Calculated properties

Within DFT-HSE06, In2PbBr6 in R3 is found to have a computed minimum direct band gap of 3.194 eV and a m_h* (harmonic average over directions) of 2.380 m₀.

ordered Ga0.5Al0.5N in R3m was studied in LMBJ, where its computed minimum direct band gap equals 3.683 eV.

Within DFT-HSE06, HgInBr in F-43m is found to have a computed minimum direct band gap of 2.610 eV.

Within HISS, SrZrO3 (strontium zirconate) in C2/m is found to have a computed minimum direct band gap of 6.147 eV.

Within r²SCAN+D3(BJ)-ATM, KCaBiI6 in P312 ((0001) plane strained biaxially by +0.8%) is found to have a computed minimum direct band gap of 3.229 eV.

Within BLYP, BaZrAsPO8 in Cm ((001) biaxial strain, ε_∥ = -2.4%, ε_⊥ = 0) is found to have a computed minimum direct band gap of 4.157 eV.

3R-LaCuO2 (+1% uniaxial strain parallel to [11-20]) was studied in DFT-r2SCAN, where its computed minimum direct band gap equals 2.713 eV.

Within DD-r²SCANH, Lu3YO6 in P3m1 is found to have a computed minimum direct band gap of 6.737 eV.

Tl3SO4F in P-43m was studied in DSH, where its computed minimum direct band gap equals 5.516 eV.

Experiment gives MgZnO2 (alloy, P63mc) a band gap of 4.5 eV (film). MgZnO2 in P-4m2 (at 1.5 GPa) was studied in DFT-PBEsol, where its computed minimum direct band gap equals 1.917 eV.

When BN (hexagonal (layered), P63/mmc) is measured, the smallest direct gap is 6.42 eV (film, 300 K, photocurrent excitation spectroscopy). c-boron nitride (applied [110]–[001] shear of +3%) was studied in DFT-HSE06, where its computed minimum direct band gap equals 9.949 eV.

Within rev-vdW-DF2, CdSn2Se2Te in P3m1 ((0001) plane strained biaxially by +3%) is found to have a computed minimum direct band gap of 0.258 eV.